First-principles data

Task: estimate the PBE result for a 2D sheet of Ta$_2$GaBiSe$_8$ (P2, #3) (1-layer).
Answer: valence band maximum below the vacuum level 5.63 eV

Task: estimate the PBE result for Hf substituting for Zr (next to 6 C) in Zr2CN (P4/mmm) (16.7% Hf).
Answer: N(E) within ~0.4 eV of E$_F$ 0.256 states/eV per atom

Q: What does r2SCAN give for Ni$_2$Co$_2$Fe (C2/m, #12)?
A: The N(E) within ~0.2 eV of E$_F$ is 0.887 states/eV per atom, the spin polarisation near the Fermi level is -70.33 % and the highest spin magnetic moment among all atomic sites is 2.863 Bohr magnetons.

Task: estimate the PBE+D3(BJ) result for substitutional indium on the molybdenum site (InMo) (site 3 of 3) in ReMo$_3$S$_8$ (Pmm2, #25) (site fraction 1/6).
Answer: unit-cell edge length a 3.248 angstrom, cell parameter along the b axis 11.70 angstrom, unit-cell parameter c 5.570 angstrom, ⟨d⟩ from the doped site to its 6 NNs 2.541 angstrom and volume change per atom 2.803 %

Task: estimate the PBE result for In$_2$CO (R3m, #160).
Answer: atomic volume 17.1 Å3/atom

Q: What does PBEsol give for a (010)-oriented surface of NiFeB$_2$ (Pmc2$_1$, #26) (d$_{slab}$ = 11.7 Å) (remark: doubtful)?
A: The E$_{vac}$ − E$_F$ is 5.24 eV.

Q: What does LDA+U give for MnSiO$_4$ (Cmmm, #65)?
A: The calculated max. energy gap near E$_F$ is 0.244 eV and the calculated energy separation between the highest filled and lowest empty states is 0.244 eV.

Task: estimate the PBEsol result for a (010)-oriented surface of AlGaInSb$_3$ (Imm2, #44) (d$_{slab}$ = 8.9 Å).
Answer: calculated minimum direct band gap 0.566 eV

Task: estimate the PBEsol result for substitutional germanium on the indium site (GeIn) in SnInAg$_6$ (P4/mmm, #123) (site fraction 1/4).
Answer: unit-cell edge length a 4.165 angstrom, unit-cell parameter c 8.221 angstrom, ⟨d⟩ from the doped site to its 12 NNs 2.903 angstrom and volume change per atom -0.543 %

Task: estimate the HSE03 result for Ca substituting for Sc in ScIn3O6 (R3) (1 in 4).
Answer: calculated max. energy gap near E$_F$ 3.140 eV, calculated energy separation between the highest filled and lowest empty states 0.000 eV, net μ$_{spin}$ per cell 1 Bohr magnetons and highest spin magnetic moment among all atomic sites 0.112 Bohr magnetons

Q: What does PBE give for the (001) surface of ZrSi2 (Cmcm) (9.2 Å film)?
A: The γ$_{surf}$ is 1.51 J/m².

Q: What does PBE give for K$_2$GeAs$_2$ (C2/c, #15)?
A: The calculated max. energy gap near E$_F$ is 0.844 eV and the calculated energy separation between the highest filled and lowest empty states is 0.844 eV.

Q: What does rev-vdW-DF2 give for WMoTe4 (P-6m2)?
A: The calculated max. energy gap near E$_F$ is 0.744 eV and the calculated energy separation between the highest filled and lowest empty states is 0.744 eV.

Task: estimate the HSE03 result for the (11-20) surface of GeC5 (P3m1) (8.3 Å film).
Answer: valence band maximum below the vacuum level 5.16 eV

Q: What does LAK give for a (010)-oriented surface of Cd$_2$MgSeTe$_2$ (Cm, #8) (d$_{slab}$ = 9.0 Å)?
A: The electron affinity (EA) is 3.56 eV.

Task: estimate the LDA result for a (11$\bar{2}$0)-oriented surface of ordered Si$_{0.5}$Ge$_{0.5}$ (R$\bar{3}$m, #166) (hydrogen-terminated film, 5.9 Å thick).
Answer: valence band maximum below the vacuum level 4.83 eV

Task: estimate the vdW-DF result for a 2D sheet of ordered GaTe$_{0.25}$Se$_{0.25}$S$_{0.5}$ (remark: doubtful: it includes the strain energy of another functional's geometry).
Answer: ΔE$_{mix}$ vs. isostructural 2D Ga$_2$SeS and 2D Ga$_2$TeS -0.017 meV per atom

Q: What does MACE-MPA-0 (machine-learned potential) give for substitutional antimony on the vanadium site ($\mathrm{Sb_{V}}$) in Nb$_2$VCN$_2$ (P$\bar{6}$m2, #187) (site fraction 1/4)?
A: The energy of substitution is 4.82 eV.

Q: What does PET-MAD-S 1.6 (machine-learned potential) give for Al$_4$ZnPd (R$\bar{3}$m, #166)?
A: The heat of formation is -0.35 eV atom⁻¹.

Q: What does LDA give for a film, in (001) orientation, of Cu$_2$Ti (slab thickness of about 9 Å, indexed in the ordered cell, Cu atoms nearest the surface replaced with Co)?
A: The N(E) within ~0.2 eV of E$_F$ is 1.019 states/eV per atom, the spin polarisation near the Fermi level is -19.73 % and the highest spin magnetic moment among all atomic sites is 0.414 Bohr magnetons.

Q: What does PET-OMAD-S (machine-learned potential) give for PbHgTi$_4$C$_2$ (P$\bar{6}$m2, #187)?
A: The Voigt–Reuss–Hill shear modulus is 73.93 GPa, the Young's modulus E in the Hill approximation is 186.0 GPa, the elastic constant C$_{11}$ is 256.7 GPa, the elastic constant C$_{12}$ is 83.40 GPa, the elastic constant C$_{13}$ is 65.54 GPa and the elastic constant C$_{33}$ is 216.9 GPa.

Task: estimate the PBE result for ScTaPb3Ge (C2).
Answer: N(E) within ~0.4 eV of E$_F$ 0.554 states/eV per atom

Task: estimate the r2SCAN result for substitutional oxygen on the carbon site (OC) (site 1 of 3) in Zr$_3$C$_2$N (P$\bar{3}$1m, #162) (site fraction 1/12).
Answer: N(E) within ~0.4 eV of E$_F$ 0.288 states/eV per atom

Q: What does PBE+D3(BJ) give for VSe$_2$ (P$\bar{3}$m1, #164)?
A: The N(E) within ~0.4 eV of E$_F$ is 0.637 states/eV per atom and the highest spin magnetic moment among all atomic sites is 0.452 Bohr magnetons.

Task: estimate the PBE result for a neutral Sb-on-Ga antisite in InGaAsSb (P3m1) (36-atom cell) (remark: doubtful).
Answer: net μ$_{spin}$ per cell 0.371 Bohr magnetons and highest spin magnetic moment among all atomic sites 0.067 Bohr magnetons

Task: estimate the PBEsol result for a (0001)-oriented surface of β-Si$_3$N$_4$ (d$_{slab}$ = 7.3 Å).
Answer: electron affinity (EA) 3.98 eV
When Si3N4 (amorphous) is measured, the electron affinity is 2.1 eV.

Task: estimate the PBE result for tetragonal TiSrO$_3$ (I4/mcm, #140).
Answer: unit-cell edge length a 5.555 angstrom, unit-cell parameter c 7.893 angstrom, ρ$_{calc}$ 5.003 g cm⁻³, avg. NN distance r$_{NN}$ 2.111 angstrom and average distance d$_{avg}$ from Ti to the 6 nearest atoms 1.972 angstrom
As measured, it has a = 5.507, c = 7.796 Å (50 K). As measured, TiSrO3 (cubic, Pm-3m) has a density of 5.1 g/cm³ (298 K).

Q: What does WC give for a neutral germanium monovacancy (VGe) in Cu$_2$LaGe$_2$ (I4/mmm, #139) (calculated in a cell of 25 atoms)?
A: The N(E) within ~0.4 eV of E$_F$ is 0.348 states/eV per atom.

Task: estimate the LDA result for a (11$\bar{2}$0)-oriented surface of SnPbSSe (R3m, #160) (d$_{slab}$ = 4.3 Å).
Answer: electron affinity (EA) 3.80 eV

Q: What does PBEsol give for P substituting for Ge in Si2CGe (P3m1) (1 in 9)?
A: The energy of substitution is -0.75 eV.

Task: estimate the PBE+D3(BJ) result for P substituting for Se in a sheet of SiSSe (1 in 12) (remark: doubtful: it includes the strain energy of another functional's geometry).
Answer: energy of substitution 1.56 eV

Task: estimate the LAK result for W2C (Pbcn).
Answer: N(E) within ~0.4 eV of E$_F$ 0.459 states/eV per atom